DFT results

Calculations on monoclinic BaCu$_2$O$_4$ in C2/m, monoclinic (temperature: 300) with DFT-HSE06 yield a HSE06 κ$_{ph}$(300 K) along the crystallographic c axis from the Peierls–Boltzmann equation of 1.89 W m⁻¹ K⁻¹. With DFT-HSE06, we obtain for AlVO4 in Cmcm (temperature: 300) a HSE06 κ$_{ph}$(300 K) along the crystallographic c axis from the Peierls–Boltzmann equation of 17.27 W m⁻¹ K⁻¹. With DFT-HSE06, we obtain for orthorhombic lanthanum scandate (temperature: 300) a HSE06 κ$_{ph}$(300 K) along the crystallographic c axis from the Peierls–Boltzmann equation of 5.66 W m⁻¹ K⁻¹. With DFT-HSE06, we obtain for trigonal Mg$_3$Ta$_6$O$_{11}$ in P$\bar{3}$m1, trigonal (temperature: 300) a HSE06 κ$_{ph}$(300 K) along the crystallographic c axis from the Peierls–Boltzmann equation of 15.00 W m⁻¹ K⁻¹. With DFT-HSE06, we obtain for cubic Be$_4$SeO$_7$ in F$\bar{4}$3m, cubic (temperature: 300) a HSE06 κ$_{ph}$(300 K) along the crystallographic c axis from the Peierls–Boltzmann equation of 61.73 W m⁻¹ K⁻¹. Calculations on tetragonal ZnGa$_2$SnN$_4$ in I$\bar{4}$, tetragonal (temperature: 300) with DFT-HSE06 yield a HSE06 κ$_{ph}$(300 K) along the crystallographic c axis from the Peierls–Boltzmann equation of 65.39 W m⁻¹ K⁻¹. With DFT-HSE06, we obtain for Rb2MgSnTe4 in I-42m (temperature: 300) a HSE06 κ$_{ph}$(300 K) along the crystallographic c axis from the Peierls–Boltzmann equation of 1.36 W m⁻¹ K⁻¹. With HSE06+D3, we obtain for ReSeS in P-1 (temperature: 300) a HSE06 κ$_{ph}$(300 K) along the crystallographic c axis from the Peierls–Boltzmann equation of 7.15 W m⁻¹ K⁻¹. With DFT-HSE06, we obtain for Mg4Zr13O30 in P-1 (temperature: 300) a HSE06 κ$_{ph}$(300 K) along the crystallographic c axis from the Peierls–Boltzmann equation of 1.49 W m⁻¹ K⁻¹. Calculations on Bi2Ti2O7 in P21 (temperature: 300) with DFT-HSE06 yield a HSE06 κ$_{ph}$(300 K) along the crystallographic c axis from the Peierls–Boltzmann equation of 1.07 W m⁻¹ K⁻¹. With DFT-HSE06, we obtain for ZnGa2GeN4 in I-42m (temperature: 300) a HSE06 κ$_{ph}$(300 K) along the crystallographic c axis from the Peierls–Boltzmann equation of 92.79 W m⁻¹ K⁻¹ and a κ$_L$ enhancement of the isotopically pure crystal over natural abundance at 300 K in HSE06 of 11.1 %. Calculations on Rb2Pd3Te4 in Fmmm (temperature: 300) with DFT-HSE06 yield a HSE06 κ$_{ph}$(300 K) along the crystallographic c axis from the Peierls–Boltzmann equation of 0.18 W m⁻¹ K⁻¹. With DFT-HSE06, we obtain for monoclinic sodium aurate in C2/m, monoclinic (temperature: 300) a HSE06 κ$_{ph}$(300 K) along the crystallographic c axis from the Peierls–Boltzmann equation of 3.89 W m⁻¹ K⁻¹. With DFT-HSE06, we obtain for cubic Ba$_2$GaTaO$_6$ in Fm$\bar{3}$m, cubic (temperature: 300) a HSE06 κ$_{ph}$(300 K) along the crystallographic c axis from the Peierls–Boltzmann equation of 7.55 W m⁻¹ K⁻¹. With DFT-HSE06, we obtain for γ′-vanadium(V) oxide in Pnma, orthorhombic (temperature: 300) a HSE06 κ$_{ph}$(300 K) along the crystallographic c axis from the Peierls–Boltzmann equation of 1.12 W m⁻¹ K⁻¹. Experiment gives V2O5 (Pmmn) a thermal conductivity of 4.4 W/(m K) (298 K). With DFT-HSE06, we obtain for orthorhombic Cs$_2$CuTaSe$_4$ in Fddd, orthorhombic (temperature: 300) a HSE06 κ$_{ph}$(300 K) along the crystallographic c axis from the Peierls–Boltzmann equation of 0.17 W m⁻¹ K⁻¹. Calculations on triclinic Tl$_2$Pb$_2$Cu$_2$GeSiO$_8$ in P$\bar{1}$, triclinic (temperature: 300) with DFT-HSE06 yield a HSE06 κ$_{ph}$(300 K) along the crystallographic c axis from the Peierls–Boltzmann equation of 0.30 W m⁻¹ K⁻¹. Calculations on monoclinic Rb$_3$Ca$_2$Mo$_2$O$_8$(AsO$_4$) in C2/c, monoclinic (temperature: 300) with DFT-HSE06 yield a HSE06 κ$_{ph}$(300 K) along the crystallographic c axis from the Peierls–Boltzmann equation of 0.88 W m⁻¹ K⁻¹. With DFT-HSE06, we obtain for wurtzite-derived magnesium germanium nitride (temperature: 300) a HSE06 κ$_{ph}$(300 K) along the crystallographic c axis from the Peierls–Boltzmann equation of 71.05 W m⁻¹ K⁻¹. With DFT-HSE06, we obtain for monoclinic germania in P2/m, monoclinic (temperature: 300) a HSE06 κ$_{ph}$(300 K) along the crystallographic c axis from the Peierls–Boltzmann equation of 18.82 W m⁻¹ K⁻¹. Experiment gives GeO2 (P42/mnm) a thermal conductivity of 52.9 W/(m K) (film, 1100 nm, along c, 300 K, time-domain thermoreflectance). With DFT-HSE06, we obtain for Mo2O3(PO4)2 in Fmm2 (temperature: 300) a HSE06 κ$_{ph}$(300 K) along the crystallographic c axis from the Peierls–Boltzmann equation of 1.67 W m⁻¹ K⁻¹. With DFT-HSE06, we obtain for KYHf2N4 in R-3m (temperature: 300) a HSE06 κ$_{ph}$(300 K) along the crystallographic c axis from the Peierls–Boltzmann equation of 4.26 W m⁻¹ K⁻¹. Calculations on MgAl2SiN4 in Pmn21 (temperature: 300) with DFT-HSE06 yield a HSE06 κ$_{ph}$(300 K) along the crystallographic c axis from the Peierls–Boltzmann equation of 107.69 W m⁻¹ K⁻¹. Calculations on SnONH in P21/m (temperature: 300) with HSE06+D3 yield a HSE06 κ$_{ph}$(300 K) along the crystallographic c axis from the Peierls–Boltzmann equation of 17.51 W m⁻¹ K⁻¹.